CdC2N2S2 in C2/c, on the lattice of CaC2N2S2; DFT-LDA; electron effective mass 0.76 m_e
ScPt₅Sb in P4/mmm; DFT (r2SCAN); lattice constant a 4.021 Å; lattice constant c 7.487 Å; density 15.67 g/cm³; mean distance to the nearest neighbour 2.722 Å; shortest distance from Sc to its first shell of neighbours 2.808 Å; longest distance from Sc to its first shell of neighbours 2.843 Å
AuAlSnSe₄ in C2, C2 configuration; DFT (r2SCAN); reflectance at 589 nm 28.36 %; refractive index at 589 nm 3.176; extinction coefficient at 589 nm 0.541; refractive index at 193 nm 2.106; extinction coefficient at 193 nm 1.793
MgCdB4 in Fmmm; r²SCAN-L; density of states within about 0.4 eV of the Fermi level 0.223 states/eV per atom
Li2CdSiTe4 in I-42m; hybrid DFT (HSE06) (remark: doubtful); hole mass (harmonic mean over directions) 0.436 m_e
C₁₀H₁₄O₄Pt in P1̄, 4 GPa; r²SCAN+D3(BJ)-ATM+SOC; calculated smallest direct gap 2.351 eV
NiTaF₆ in Fm3̄m; DFT-LDA; density of states within about 0.2 eV of the Fermi level 0.738 states/eV per atom; spin polarisation near the Fermi level -81.32 %; largest spin moment on one atom 1.026 μB
Ag2Se in P-3m1; DFT-LDA (remark: doubtful); mean Fermi velocity 4.328 10⁵ m/s
Zr₂Co₂Li in Immm; DFT (r2SCAN); volume 15.6 Å³/atom
Mg₂LaTaO₆ in R3̄, +2% [112̄0] uniaxial strain; DD-RSH-CAM; calculated smallest direct gap 7.001 eV
Cs₄RbCuSb₂ in R3̄m, +2% strain along [11̄00], no Poisson relaxation; DFT (PBEsol); calculated smallest direct gap 0.983 eV
TiMo in C2/m; vdW-DF; volume 16.6 Å³/atom
MoPt5Cu4 in P4/mmm; EAM (force field); lowest optical phonon at the zone centre (negative if imaginary) 36.22 cm⁻¹
CoPt2Ni3Si6 in P4mm, +1% uniaxial strain along [110]; SG4; density of states within about 0.4 eV of the Fermi level 0.300 states/eV per atom; energy relative to the unstrained cell 1.110 meV/atom; uniaxial stress, positive in tension 2.938 GPa
CsCl-type CuZr, +1.5% [111] uniaxial strain; WC; volume 16.9 Å³/atom
Ti₃C₂O in C2/m; hybrid DFT (HSE06); volume 9.9 Å³/atom
C3H5N9 in P-1; HSE06+D3; volume 9.8 Å³/atom [measured: volume 9.92 Å³/atom (150 K, diffraction)]
In₂Al₅Sb₆As in R3m, -4.5% (0001) biaxial strain; PET-MAD-S 1.6 (machine-learned potential); energy relative to the unstrained cell 41.33 meV/atom; mean in-plane stress, positive in tension -5.203 GPa
BaRuPF in P4/nmm, -1% [100] uniaxial strain; DFT-LDA; density of states within about 0.2 eV of the Fermi level 0.290 states/eV per atom
W4IrPtNi2Al8 in Fmm2; DFT-LDA; density of states within about 0.4 eV of the Fermi level 0.489 states/eV per atom
CrIr₃ in Pm3̄m, +1.5% strain along [111], no Poisson relaxation; PET-OMat-S (machine-learned potential); energy relative to the unstrained cell 6.038 meV/atom; uniaxial stress, positive in tension 9.037 GPa
BaBi₂PdO₅ in P4/mbm; SevenNet-0 (machine-learned potential) (remark: without LO-TO splitting); highest zone-center phonon 544 cm-1
In₄GaP₄Sb in R3m; PET-MAD-S 1.6 (machine-learned potential) (remark: without LO-TO splitting); highest zone-center phonon 356 cm-1
Mn₄ZnGaC₂ in P6̄m2; SCAN; density of states within about 0.2 eV of the Fermi level 0.358 states/eV per atom; spin polarisation near the Fermi level -29.65 %; largest spin moment on one atom 2.698 μB
Hf4TiVN4 in Cm; DFT (PBEsol); formation energy -1.55 eV/atom
V2NiAl2B2 in Cmmm; SevenNet-l3i5 (machine-learned potential); volume 10.8 Å³/atom
Sc4CoPd2Zn in R-3m; mBEEF; formation energy -0.68 eV/atom
ZnSnSSe in P6₃mc, -0.5% (0001) biaxial strain; r²SCAN+rVV10; strain normal to the (0001) plane 0.470 %
Ge₃SSe₅ in P31m; vdW-DF2; volume 25.6 Å³/atom
ordered Sn₀.₅Ge₀.₅ in C2/m, +0.8% (001) biaxial strain; DFT (r2SCAN); lattice constant a 14.42 Å; lattice constant b 4.369 Å; lattice constant c 7.485 Å; density 5.475 g/cm³; mean distance to the nearest neighbour 2.571 Å; shortest distance from Sn to its first shell of neighbours 2.663 Å
Nd2S2Te in I4/mmm; DFT (PBEsol); density 6.029 g/cm³; mean distance to the nearest neighbour 2.880 Å; lattice constant a 4.393 Å; lattice constant c 13.71 Å; mean distance from the Nd site to its 4 nearest neighbours 2.694 Å
CsGeTaS₅ in P1̄, 3 GPa; hybrid DFT (HSE06); calculated smallest direct gap 1.466 eV